DFT results

Compound & Symmetry & System & Method & Remark & Result & experiment \\
\hline
Ir2 Si2 Y1 & I4/mmm & Ge at the Si position (GeSi), substitution level 1/10 & GGA-PBE & - & electronic density of states near the Fermi level (within about 0.4 eV) 0.322 states/eV per atom & - \\
PdNiSi2 & Pmn21 & - & r²SCAN & - & average volume per atom 13 Å³/atom & - \\
Hf2 S6 Zr1 & C2/m & - & MACE-MPA-0+D3(BJ) (machine-learned potential) & without LO-TO splitting & highest-frequency Γ mode without LO–TO splitting 333 cm⁻¹ & - \\
zinc blende SnGe & - & (110) face, hydrogen-terminated film, 4.3 Å thick & GGA-PBEsol & - & calculated energy gap 1.5 eV & - \\
Hf1 O4 Zr1 & P$\bar{4}$m2 & neutral Hf-site vacancy (VHf), 48-atom supercell at +2.4% (001) epitaxial strain & LAK & - & cell spin magnetic moment 4 Bohr magnetons; maximum site-projected spin moment 0.619 Bohr magnetons & - \\
half-Heusler ScPtSb & - & - & r²SCAN & - & calculated energy gap 0.8 eV & - \\
CdI2-type MgBr$_{2}$ & - & - & PET-OMAD-S+D3(BJ) (machine-learned potential) & - & average volume per atom 25 Å³/atom & - \\
Ca2 N1 & R$\bar{3}$m & (11$\bar{2}$0) face, 8.9 Å slab & GGA-PBE & - & work function Φ 2.3 eV & Ca2 N1 (R-3m): work function = 2.6 eV (plane perpendicular to the anionic electron layer) \\
3R-MoSSe & - & - & r2SCAN+rVV10 & - & calculated energy gap 0.8 eV & MoSSe (Janus 1H monolayer, P3m1): optical gap = 1.75 eV (monolayer, 77 K, photoluminescence) \\
Cr1 Ge2 Mo1 Te6 & - & nanosheet & MS2 & - & EA 4.9 eV & - \\
GeSSe & - & As substituting for Se in a sheet, 1 in 12 & HSE & - & cell spin magnetic moment 1 Bohr magnetons; maximum site-projected spin moment 0.065 Bohr magnetons & - \\
Ge7 Si1 & P3m1 & Mn at the Si position (MnSi), substitution level 1/4 & HSEsol & doubtful: the moment doesn't fit the electron count, so bands are partly filled on this k-mesh & calculated energy separation between the highest filled and lowest empty states 0.000 eV; cell spin magnetic moment 4 Bohr magnetons; maximum site-projected spin moment 3.953 Bohr magnetons & - \\
Ag2 Li1 & P$\bar{3}$m1 & (0001) face, 6.9 Å slab & r²SCAN & - & work function Φ 4.1 eV & - \\
Al3 As6 Ga1 In2 & C2 & - & GGA-PBEsol & - & ω$_{max}$(Γ) of the simulation cell 359.7 cm⁻¹; InGa$_{2}$As$_{3}$–InAl$_{2}$As$_{3}$ mixing energy (I$\bar{4}$m2 endmembers as reference) 1.442 meV/atom & - \\
Mo1 Nb2 Re1 S8 & Pmm2 & - & DFT-LDA & doubtful & electronic density of states near the Fermi level (within about 0.4 eV) 0.243 states/eV per atom & - \\
Ge3 N8 Sn3 & P$\bar{6}$ & - & GGA-PBE & doubtful & ⟨ε$_{∞}$⟩ 6.581 & - \\
C1 N1 V1 W1 & R3m & O at the N position (O$_{\mathrm{N}}$), with 14.3% oxygen & GGA-PBEsol & - & lattice parameter a 3.011 Å; unit cell dimension c 14.75 Å; average distance from the dopant site to its 6 nearest neighbors 2.332 Å; volumetric strain based on volume per atom 0.244 % & - \\
In1 N2 Sc1 & P4/mmm & O at the N position (ON) (next to 2 In and 4 Sc), substitution level 1/16 & r²SCAN & - & substitution energy -2.5 eV & - \\
Ag1 Ni2 Sn1 & R$\bar{3}$m & Cu at the Ag position (CuAg), 12.5% Cu doping, +1.6% biaxial strain in the (111) plane & GGA-PBEsol & - & electronic density of states near the Fermi level (within about 0.4 eV) 0.597 states/eV per atom & - \\
In3 O6 Y1 & Pc & - & MACE-MPA-0 (machine-learned potential) & - & In$_{2}$O$_{3}$–Y$_{2}$O$_{3}$ mixing energy (Pbcn endmembers as reference) 5.779 meV/atom & - \\
Ba2 O1 S1 & P3m1 & (11$\bar{2}$0) face, 6.9 Å slab & HSE06@PBE & - & calculated energy gap 3.0 eV & - \\
La2Au3Sb & Pmm2 & under +1% of biaxial strain in the (001) plane (on the ordered crystal's own axes) & GGA-PBE & - & electronic density of states near the Fermi level (within about 0.4 eV) 0.581 states/eV per atom & - \\
VN & F-43m & (110) surface, 10.8 Å film & r2SCAN+rVV10 & - & electronic density of states near the Fermi level (within about 0.2 eV) 0.737 states/eV per atom & - \\
C1 N2 Ta6 & P$\bar{3}$1m & - & GGA-PBEsol & - & electronic density of states near the Fermi level (within about 0.4 eV) 0.328 states/eV per atom & - \\